Computed values

- rhombohedral zinc tin trioxide (R3c, no. 161), Ga_Zn center, 1 in 8: PBE lattice parameter a 5.359 angstrom, cell length c 14.31 angstrom, average bond length at the dopant site (3 nearest neighbors) 1.966 angstrom, relative change in mean atomic volume 0.954 %
- trigonal In₂PAs (P3m1, no. 156): PBEsol lattice parameter a 4.213 angstrom, cell length c 6.925 angstrom, mass per unit volume 5.234 g/cm³, mean nearest-neighbour distance 2.567 angstrom, min. internuclear distance 2.550 angstrom
- SnZrS₂Se₂, atomically thin sheet: PBEsol lattice parameter a 3.667 angstrom, cell length b 6.538 angstrom, mean nearest-neighbour distance 2.568 angstrom, z_max − z_min of the atomic positions 3.097 angstrom, average distance from Se to its 3 nearest neighbors 2.708 angstrom
- Hf2GeSiO8 (I-4), Bi substituting for Hf (site 1 of 2), 1 in 4: PBEsol lattice parameter a 4.820 angstrom, cell length c 10.60 angstrom, average bond length at the dopant site (8 nearest neighbors) 2.316 angstrom, relative change in mean atomic volume 3.664 %
- rhombohedral GaAlNP (R3m, no. 160): PBEsol lattice parameter a 3.507 angstrom, cell length c 17.40 angstrom
- hexagonal InSc₂ (P6₃/mmc, no. 194): PBEsol lattice parameter a 4.988 angstrom, cell length c 6.197 angstrom, mass per unit volume 5.092 g/cm³, mean nearest-neighbour distance 2.953 angstrom, min. internuclear distance 2.880 angstrom [expt.: a = 5.05, c = 6.3 Å (powder)]
- SnGeO4 (Cmmm): PBEsol lattice parameter a 6.456 angstrom, cell length b 6.560 angstrom, cell length c 3.054 angstrom, mass per unit volume 6.557 g/cm³, mean nearest-neighbour distance 1.932 angstrom, average distance from Ge to its 6 nearest neighbors 1.927 angstrom
- orthorhombic IrRu₂HfO₈ (Immm, no. 71): PBEsol lattice parameter a 6.191 angstrom, cell length b 6.476 angstrom, cell length c 6.552 angstrom
- trigonal Mo₂TlScO₈ (P3̄m1, no. 164): PBEsol lattice parameter a 5.809 angstrom, cell length c 7.346 angstrom
- monoclinic GaInSb₂ (Cm, no. 8), Te_Sb center (site 3 of 6), 16.7% Te: r²SCAN lattice parameter a 23.63 angstrom, cell length b 4.524 angstrom, cell length c 7.852 angstrom, average bond length at the dopant site (4 nearest neighbors) 2.853 angstrom, relative change in mean atomic volume 3.176 %
- In3Al4P5As2 (P1): PBE lattice parameter a 4.061 angstrom, cell length b 7.051 angstrom, cell length c 12.20 angstrom
- rhombohedral lithium bismuthate (R3̄c, no. 167): PBEsol lattice parameter a 5.404 angstrom, cell length c 14.23 angstrom, mass per unit volume 7.308 g/cm³, mean nearest-neighbour distance 1.952 angstrom, average distance from Li to its 3 nearest neighbors 1.911 angstrom